Calculated properties

[DFT (LDA)] Lu2MnGeTe5 [P3m1], on the lattice of Sc2MnGeTe5: calculated band gap = 0.00 eV
[DFT (PBE)] CsCl-type MgPd [#221]: calculated band gap = 0.00 eV
[BLYP] cubic BaF2 [#225]: calculated band gap = 6.53 eV [measured: band gap 10.5 eV]
[DFT (r2SCAN)] orthorhombic BaGe [#63], +2% [001] uniaxial strain: calculated band gap = 0.00 eV